## Bi2O3 (space group Fdd2, No. 43)
r²SCAN results
shortest Bi–O bond length: 2.19 Å

## NbMnB (space group P-62m, No. 189)
r²SCAN results
niobium 4d density of states at the Fermi energy per eV per niobium atom: 0.21
manganese 3d density of states at the Fermi energy per eV per manganese atom: 0.85
boron 2p density of states at the Fermi energy per eV per boron atom: 0.086

## KCuP2O6 (space group C2/c, No. 15)
r²SCAN results
number of 2p electrons per oxygen atom in filled states: 4.9
band center ε_2p − E_VBM of occupied O states: -4.93 eV

## Hf2Rh5Pt (space group Pbam)
r²SCAN results
hyperbolic window width: 0.00 eV
average interband dielectric loss factor ε″ over the 800–2500 nm band: 37

## HfTiB4 (space group Immm)
r²SCAN results
electronic density of states at the Fermi level N(EF): 0.11 per eV per atom

## C2H6O2N4 (space group P21/c, No. 14)
r2SCAN+rVV10 results
average volume per atom: 8 Å^3/atom
observed: volume 8.57 Å³/atom (296 K, diffraction)

## Na3InPu3Se8 (space group R-3m)
r2SCAN+rVV10 results
number of 5s electrons per indium atom in filled states: 0.9
mean energy of the filled indium 5s states measured from the Fermi level: -5.94 eV
number of 5p electrons per indium atom in filled states: 1.6
number of 6d electrons per plutonium atom in filled states: 2.1
number of 5f electrons per plutonium atom in filled states: 5.2
mean energy of the filled plutonium 5f states measured from the Fermi level: -1.28 eV

## pre-perovskite PbTiO3
r2SCAN shifted to the HSE06 gap results
refractive index perpendicular to the c axis at 589 nm: 2.36
refractive index nc at 589 nm: 2.31
observed: PbTiO3 (P4mm): refractive index 2.793 (at 488 nm, in the basal plane, 298 K), refractive index 2.5623 (at 1152 nm, along c, 298 K)

## Sc2Rh5Ga (space group Pbam)
r²SCAN results
CIELAB lightness L*: 76
CIE 1976 a* coordinate: -1
b*: -5
chroma (C*ab): 5

## YMn4Se8 (space group R-3m, No. 166)
r²SCAN results
formation energy per atom: -1.0 eV/atom

## AgSnP14 (space group Pnma, No. 62)
HSE06 results
calculated energy gap: 0.0 eV

## CaAl2F8 (space group C2/c, No. 15)
r²SCAN results
ΔE_hull: 72 meV per atom
cohesive energy: 5.38 eV/atom
ρ: 3.03 g/cm³